white tin (tin) | LDA | volume per atom 27 A^3/atom [expt.: volume = 27.06 Å³/atom (298 K, diffraction)]
TiSi3C4 [P3m1] | GGA-PBEsol | volume per atom 11 A^3/atom
NaAs3 [R-3m] | r²SCAN | volume per atom 35 A^3/atom
rhombohedral perovskite lanthanum aluminate | PBE+D3(BJ) | volume per atom 11 A^3/atom [expt.: volume = 10.85 Å³/atom (diffraction)]
KAsS2 [R-3m] | GGA-PBEsol | volume per atom 22 A^3/atom
Li2Zn2AsP [P-4m2], 1 + 1 superlattice | PET-MAD-S 1.6+D3(BJ) (machine-learned potential) | volume per atom 16 A^3/atom
cubic gallium arsenide, +1.5% biaxial strain in the (001) plane | LAK | volume per atom 24 A^3/atom [expt.: unstrained GaAs (F-43m): volume = 22.59 Å³/atom (diffraction)]
GeSi3 [P-4m2], +3.6% biaxial strain in the (110) plane | r²SCAN | volume per atom 22 A^3/atom
C54 RuAl2 | GGA-PBE | volume per atom 14 A^3/atom
gallium [Cmce] | r²SCAN | volume per atom 19 A^3/atom [expt.: volume = 19.47 Å³/atom (diffraction)]
rock-salt silver bromide [Fm-3m] | r²SCAN | volume per atom 24 A^3/atom [expt.: volume = 24.04 Å³/atom (diffraction)]
LiZn [Pmma] | PET-OMAD-S (machine-learned potential) | volume per atom 14 A^3/atom [expt.: LiZn (Fd-3m): volume = 15.14 Å³/atom (diffraction)]
B3 zinc oxide | GGA-PBEsol | volume per atom 12 A^3/atom [expt.: ZnO (P63mc): volume = 11.90 Å³/atom (298 K, diffraction)]
CsCl-type LiMg | GGA-PBEsol | volume per atom 20 A^3/atom
intermetallic SnIn2 [Fm-3m] | GGA-PBE | volume per atom 31 A^3/atom
C [Fd-3m], +1.6% biaxial strain in the (001) plane | GFN1-xTB (tight binding) | volume per atom 6 A^3/atom [expt.: unstrained C (Fd-3m): volume = 5.67 Å³/atom (293 K, diffraction)]
boron phosphide [P-6m2] | WC | volume per atom 10 A^3/atom [expt.: BP (F-43m): volume = 11.77 Å³/atom (diffraction)]
KF [Fm-3m] | GGA-PBE | volume per atom 20 A^3/atom [expt.: volume = 19.11 Å³/atom (diffraction)]
ScGaPAs [P3m1] | GGA-PBEsol | volume per atom 24 A^3/atom
delafossite CuGaO2 [R-3m], at 10 GPa | PBEsol+D3(BJ) | volume per atom 10 A^3/atom [expt.: CuGaO2 (R-3m) at ambient pressure: volume = 11.32 Å³/atom (diffraction)]
AuSb2 [Pa-3] | LDA | volume per atom 25 A^3/atom [expt.: volume = 24.60 Å³/atom (diffraction)]
hcp rhenium [P6_3/mmc], -2.4% biaxial strain in the (0001) plane | r²SCAN | volume per atom 14 A^3/atom [expt.: unstrained Re (P63/mmc): volume = 14.71 Å³/atom (diffraction)]
AlGaP2 (aluminum gallium phosphide) [P-4m2] | PET-OMat-S (machine-learned potential) | volume per atom 21 A^3/atom
TaWMoP3 (tantalum tungsten molybdenum phosphide) [P-6] | PBE+rVV10L | volume per atom 15 A^3/atom